First-principles data

Compound, Symmetry, Case, Method, Remark, Result, observed
Pb5Ge3O11 (lead germanate), P3, -, optB86b-vdW, -, formation energy per atom -1.53 eV per atom, -
MnWO4, P2/c, -, "PBEsol+U, on the crystal relaxed again in that, with a U of 3.9 eV on Mn and 6.2 eV on W", -, highest zone-center phonon frequency with LO-TO splitting 869 cm^-1, -
blue bronze K3Mo10O30, -, -, revTPSS, -, a 18.951 angstrom; b 7.584 angstrom; unit-cell parameter c 10.186 angstrom; interaxial angle β 119.58 degrees, -
calcium zinc nitride CaZn2N2, P-3m1, -, RPBE, -, formation energy per atom -0.23 eV per atom, -
CaWO4, I41/a, -, r²SCAN+D3, -, V/N 12.8 Å³/atom, volume = 13.03 Å³/atom (diffraction)
tetragonal sodium thiophosphate, -, -, BLYP, -, highest zone-center phonon frequency with LO-TO splitting 514 cm^-1, -
CaAlSiN3, Cc, on the r2SCAN structure, QSGW, -, theoretical VBM–CBM gap 6.52 eV, "CaAlSiN3 (orthorhombic, Cmc21): band gap = 4.91 eV"
rock salt magnesium sulphide, Fm-3m, -, GGA-PBEsol, -, a 5.183 angstrom, "a = 5.2 Å (cubic, 298 K)"
cubic perovskite potassium magnesium trifluoride, -, -, HSE06+D3, -, shear modulus of a randomly oriented polycrystal 52.3 GPa; polycrystalline Young's modulus E 129 GPa; Poisson's ratio (polycrystalline average) 0.229; elastic constant C11 152 GPa; elastic constant C12 43.0 GPa; elastic constant C13 43.0 GPa, "shear modulus = 48.86 GPa (cubic perovskite, 298 K, Hill average of single-crystal elastic constants, ultrasonic pulse), Poisson's ratio = 0.234 (cubic perovskite, 298 K, Hill average of single-crystal elastic constants, ultrasonic pulse), C11 = 138 GPa, C12 = 43.6 GPa"
LaNiO2, P4/mmm, -, optB88-vdW, -, spin moment per Ni atom 0.65 μB, -
cubic Laves phase CePt2, -, -, BLYP, -, spin moment per Ce atom 0.94 μB, -
GdAl2 intermetallic, Fd-3m, -, DFT-LDA, -, shear modulus of a randomly oriented polycrystal 67.4 GPa; polycrystalline Young's modulus E 160 GPa; Poisson's ratio (polycrystalline average) 0.187; elastic constant C11 180 GPa; elastic constant C12 37.6 GPa; elastic constant C13 37.6 GPa, "C11 = 169.3 GPa (4 K, measured elastic constants), C12 = 34.92 GPa (4 K, measured elastic constants)"
ZnSe (zinc(II) selenide), -, -, rev-vdW-DF2, -, V/N 23.1 Å³/atom, volume = 22.76 Å³/atom (diffraction)
strontium bismuth oxide Sr2Bi2O5, Pnma, -, "HSE06, corrected for spin-orbit coupling", -, theoretical VBM–CBM gap 3.22 eV, -
siderite (ferrous carbonate), R-3c, -, rVV10, -, a 4.725 angstrom; unit-cell parameter c 15.304 angstrom, "a = 4.689, c = 15.373 Å (diffraction)"
IrSn2 intermetallic, Fm-3m, -, "PET-OMATPES (a learned potential that was trained on r²SCAN), at its own relaxed structure and not DFT's", -, formation energy per atom -0.31 eV per atom, -
Ba5Nb4O15, P-3m1, on the r2SCAN structure, HSE, -, theoretical VBM–CBM gap 4.14 eV, band gap = 3.85 eV (layered perovskite)
A7 antimony, -, -, "SCAN, Reuss's bound, as under hydrostatic pressure", -, bulk modulus B 49 GPa, "bulk modulus = 40.43 GPa (298 K, isothermal)"
α-zirconium, -, -, OFR2, -, elastic constant C33 174 GPa; elastic constant C44 35.2 GPa; elastic constant C66 42.4 GPa, "C33 = 166 GPa (single crystal), C44 = 32 GPa (hexagonal, single crystal, 293 K), C66 = 36 GPa (hexagonal, single crystal)"
cubic SrTiO3, Pm-3m, -, DFT-LDA, "of the electrons alone, at long wavelengths", index of refraction 2.51; refractive index anisotropy (Δn) 0.000, "refractive index = 2.38 (cubic perovskite, single crystal, n0); SrTiO3 (phase not stated): size of the birefringence = 0.001 (single crystal, 99% 18O-substituted, ferroelectric, approximate low-temperature maximum, zero field, rotating analyzer)"
rock salt lanthanum monotelluride, Fm-3m, -, PBE+D3, -, shear modulus of a randomly oriented polycrystal 23.0 GPa; polycrystalline Young's modulus E 61.4 GPa; Poisson's ratio (polycrystalline average) 0.332; elastic constant C11 162 GPa; elastic constant C12 10.6 GPa; elastic constant C13 10.6 GPa, -
cesium lutetium selenide CsLu7Se11, Cmce, geometry from r2SCAN plus rVV10 nonlocal correlation, PBE0, -, theoretical VBM–CBM gap 2.91 eV, -
Cd2SnO4, Pbam, -, HSE06+D3, -, theoretical minimum vertical gap between the valence and conduction bands 2.23 eV, -
chalcopyrite silver aluminium telluride, -, -, r²SCANh, -, theoretical minimum vertical gap between the valence and conduction bands 2.25 eV, "band gap = 2.27 eV (chalcopyrite, 300 K)"
zinc-blende GaAs, F-43m, -, DFT-LDA, without LO-TO splitting, highest optical phonon frequency at Γ 269 cm^-1, "highest zone-centre phonon = 269.1 cm⁻¹ (polycrystal, 295 K, micro-Raman)"
rhombohedral bismuth(III) telluride, R-3m, -, "PET-OMAD, harmonic, on a structure that the potential relaxed and DFT didn't", without LO-TO splitting, highest optical phonon frequency at Γ 131 cm^-1, "highest zone-centre phonon = 134 cm⁻¹ (tetradymite, Raman spectroscopy)"
perite (PbBiO2Cl), -, r²SCAN-relaxed geometry, an optimally tuned hybrid with spin-orbit coupling, -, theoretical VBM–CBM gap 3.15 eV, "optical gap = 2.45 eV (at an unstated temperature, by diffuse reflectance, on a powder)"
ordered Ba0.6Sr0.4TiO3, C2/m, -, GGA-PBE, -, a 16.906 angstrom; b 5.640 angstrom; unit-cell parameter c 6.908 angstrom; interaxial angle β 105.80 degrees, -
ZnWO4, P2/c, -, "r²SCAN, Reuss's bound at 300 K", -, bulk modulus B 147 GPa, bulk modulus = 145 GPa (wolframite)
B2 NiGa, -, -, r²SCAN-L, -, formation energy per atom -0.30 eV per atom, "formation enthalpy = -89.7 kJ/mol (give or take 0.02, by high-temperature direct synthesis calorimetry)"
LiIn, Fd-3m, -, vdW-DF2, -, formation energy per atom -0.20 eV per atom, -
tetragonal CsPb2Br5, I4/mcm, on the r2SCAN+rVV10 structure, B3LYP, -, theoretical VBM–CBM gap 4.25 eV, "optical gap = 3.26 eV (tetragonal, powder, UV-visible absorption spectroscopy)"